Si6CGe5 (P3m1, no. 156), pressure: 2 GPa by PBEsol -> density of states N(E) averaged over approximately EF ± 0.4 eV 0.085 states/eV per atom
CoCuSn2 (P-6m2, no. 187) by PBE -> volumetric mass density 8.242 g cm⁻³, ⟨dNN⟩ 2.570 Å, a 4.061 Å, cell length c 10.15 Å, avg. NN distance at the Co site (8 neighbors) 2.598 Å
MnS2 (manganese disulfide) (Pnnm, no. 58), +1.5% [100] uniaxial strain, lateral dimensions fixed by AM05 -> highest spin moment of any atom 1.111 Bohr magnetons, energy relative to the unstrained structure 2.595 meV atom⁻¹, σ_uniaxial (tensile > 0) 4.392 GPa [measured: unstrained MnS2 (pyrite, Pa-3): ordered moment 5 μB (for Mn)]
CuPt-type In0.5Ga0.5P by PBEsol -> a 3.998 Å, cell length c 19.68 Å, volumetric mass density 4.507 g cm⁻³, ⟨dNN⟩ 2.402 Å, shortest Ga–X distance (X in the first shell) 2.347 Å, longest Ga bond length in the first coordination shell 2.420 Å
CaHgIn10 (P6/mmm, no. 191) by PET-OMAD-S (machine-learned potential) (remark: without LO-TO splitting) -> highest-frequency Γ mode without LO–TO splitting 187 cm^-1
Ti6VC2N5 (R3m, no. 160), ε_biax = +1.5% in the (0001) plane, all other strains zero by PBEsol -> ⟨dNN⟩ 2.113 Å, shortest V–X distance (X in the first shell) 2.071 Å, longest V bond length in the first coordination shell 2.115 Å
GaAl4P5 (R3m) by PET-OMat-S (machine-learned potential) -> lowest optical phonon frequency at Γ (imaginary shown as negative) 65.26 cm^-1
TiWC2 (P4/mmm, no. 123) by r2SCAN -> volume per atom 10 Å3/atom
MoPtS2Te2, nanosheet by r2SCAN (remark: doubtful) -> E_vac − EF 4.3 eV
Föppl-structure lithium peroxide, +1% [11-20] uniaxial strain, lateral dimensions fixed by PBE -> electron effective mass 0.92 mₑ
ordered Cd0.5Zn0.5Se (P3m1, no. 156), +3% shear deformation between [1-100] and [0001] by PBEsol -> ⟨dNN⟩ 2.492 Å, shortest Zn–X distance (X in the first shell) 2.441 Å, longest Zn bond length in the first coordination shell 2.498 Å
ordered W0.5Mo0.5S1.5Se0.5 (P3m1, no. 156), (0001)-plane biaxial strain: +0.5% by PBE+D3(BJ) (remark: without LO-TO splitting) -> highest-frequency Γ mode without LO–TO splitting 441 cm^-1
neighborite (sodium magnesium fluoride), ε_biax = +2.25% in the (001) plane, all other strains zero by r2SCAN -> lowest optical phonon frequency at Γ (imaginary shown as negative) 89.85 cm^-1, direction-averaged optical dielectric constant 1.890, long-wavelength refractive index n∞ averaged over polarisation directions 1.375 [measured: unstrained NaMgF3 (Pnma): refractive index 1.364 (at 589 nm, 298 K, mean refractive index in sodium light)]
ordered AlP0.5As0.5 (P3m1, no. 156) by GFN1-xTB (tight binding) -> volume per atom 21 Å3/atom
BaAg5 (P6/mmm, no. 191), (0001)-plane biaxial strain: -1.6% by PBEsol (remark: doubtful) -> density of states N(E) averaged over approximately EF ± 0.2 eV 0.448 states/eV per atom
Na2CuBr3 (P-3m1) by PBE+D3(BJ) (remark: doubtful: the cell is unstable against strain in DFT) -> B0 33 GPa